Computed values

Compound, Symmetry, System, Method, Remark, Result, expt.
Ni2SeTe, -, "sheet, +2.4% uniaxial strain along a shortest lattice vector", DFT (PBEsol), -, electronic DOS in a window of about ±0.2 eV centered on the Fermi energy 0.894 states/eV per atom; elastic strain energy 2.041 meV atom⁻¹; 2D uniaxial stress σ (positive in tension) 1.040 N/m, -
B2 NiBe, -, -, DFT (PBE), -, electronic DOS in a window of about ±0.2 eV centered on the Fermi energy 0.483 states/eV per atom; Fermi velocity averaged over the Fermi surface 4.175 10⁵ m/s; modulus of rigidity (Hill average) 91.83 GPa; Young's modulus E in the Hill approximation 235.9 GPa; c11 249.5 GPa; c12 148.4 GPa, Young's modulus = 186 GPa (B2)
TiSi, Cmmm, "-4.5% equibiaxial strain in (001), other strain components zero", optB88-vdW, -, electronic DOS in a window of about ±0.2 eV centered on the Fermi energy 0.517 states/eV per atom; elastic strain energy 55.01 meV atom⁻¹; mean in-plane normal stress in the tension-positive convention -14.90 GPa, -
simple cubic As, -, -, DFT (r2SCAN), -, electronic DOS in a window of about ±0.2 eV centered on the Fermi energy 0.380 states/eV per atom; Fermi velocity averaged over the Fermi surface 17.08 10⁵ m/s, -
Hf3As2S3, P-62m, keeping the Hf3P2S3 lattice, DFT (PBEsol), -, electronic DOS in a window of about ±0.2 eV centered on the Fermi energy 0.159 states/eV per atom, -
AgSnN, P63mc, keeping the NaSnN lattice, DFT (r2SCAN), doubtful, electronic DOS in a window of about ±0.2 eV centered on the Fermi energy 0.033 states/eV per atom, -
IrGe, Pnma, -0.5% equibiaxial strain in (001), DFT (LDA), -, electronic DOS in a window of about ±0.2 eV centered on the Fermi energy 0.538 states/eV per atom, -
BaHfC2, R3m, -, DFT (PBE), doubtful, electronic DOS in a window of about ±0.2 eV centered on the Fermi energy 0.641 states/eV per atom, -
TbCo2Ni3, Cmmm, -, DFT (PBEsol), -, electronic DOS in a window of about ±0.2 eV centered on the Fermi energy 1.770 states/eV per atom; spin polarization near EF -71.43 %; maximum atom-resolved spin moment 5.777 μ_B, -
VS2, P-3m1, -, DFT (LDA), -, electronic DOS in a window of about ±0.2 eV centered on the Fermi energy 0.655 states/eV per atom; Fermi velocity averaged over the Fermi surface 3.585 10⁵ m/s, -
Ba2Cu2PSb, P-6m2, +1% equibiaxial strain in (0001), DFT (PBEsol), -, electronic DOS in a window of about ±0.2 eV centered on the Fermi energy 0.198 states/eV per atom; elastic strain energy 1.771 meV atom⁻¹; mean in-plane normal stress in the tension-positive convention 1.046 GPa, -
Sn5C3Ge2, P3m1, -, DFT (PBE), -, electronic DOS in a window of about ±0.2 eV centered on the Fermi energy 0.222 states/eV per atom, -
Ag3Au3Sn2, Pm, keeping the Ag3Cu3Sn2 lattice, DFT (PBEsol), -, electronic DOS in a window of about ±0.2 eV centered on the Fermi energy 0.271 states/eV per atom, -
TiWAl6, C2/m, keeping the TiWGa6 lattice, DFT (r2SCAN), -, electronic DOS in a window of about ±0.2 eV centered on the Fermi energy 0.202 states/eV per atom, -
CsCl-type NiSi, -, -, DFT (PBEsol), -, electronic DOS in a window of about ±0.2 eV centered on the Fermi energy 0.329 states/eV per atom; Fermi velocity averaged over the Fermi surface 6.726 10⁵ m/s, -
PtPd, Pm-3m, -, DFT (PBEsol), -, electronic DOS in a window of about ±0.2 eV centered on the Fermi energy 1.125 states/eV per atom; Fermi velocity averaged over the Fermi surface 5.150 10⁵ m/s, -
AlInAs2, P-3m1, at 1 GPa, optB88-vdW, -, electronic DOS in a window of about ±0.2 eV centered on the Fermi energy 0.455 states/eV per atom, -
orthorhombic PtSi, -, -2.25% equibiaxial strain in (010), revTPSS, -, electronic DOS in a window of about ±0.2 eV centered on the Fermi energy 0.222 states/eV per atom, -
BaZrAl8, C2/m, under uniaxial strain of +3.6% in the [010] direction, DFT (r2SCAN), -, electronic DOS in a window of about ±0.2 eV centered on the Fermi energy 0.353 states/eV per atom; uniaxial stress (tension positive) 2.531 GPa, -
ScNbSe4, P-6m2, +1.2% biaxial strain in the (0001) plane, optB86b-vdW, -, electronic DOS in a window of about ±0.2 eV centered on the Fermi energy 1.093 states/eV per atom, -
Ti2SiGe, Pmmm, +4.5% [010]/[001] shear strain, PBE+SOC, -, electronic DOS in a window of about ±0.2 eV centered on the Fermi energy 0.540 states/eV per atom, -
Ba2TiTaO6, P4/mmm, -, DFT (PBE), -, electronic DOS in a window of about ±0.2 eV centered on the Fermi energy 0.243 states/eV per atom; spin polarization near EF 4.59 %; maximum atom-resolved spin moment 0.115 μ_B, -
FeB, I41/amd, -, rev-vdW-DF2, -, electronic DOS in a window of about ±0.2 eV centered on the Fermi energy 0.729 states/eV per atom; spin polarization near EF -67.20 %; maximum atom-resolved spin moment 1.374 μ_B, "FeB (Pnma): ordered moment = 1.1 μB (for Fe, 4 K, magnetisation)"
In3PSb2, I4/mmm, "uniaxially strained by +1.6% along [001], zero transverse strain", DFT (PBE), -, electronic DOS in a window of about ±0.2 eV centered on the Fermi energy 0.612 states/eV per atom; elastic strain energy 1.634 meV atom⁻¹; uniaxial stress (tension positive) 1.163 GPa, -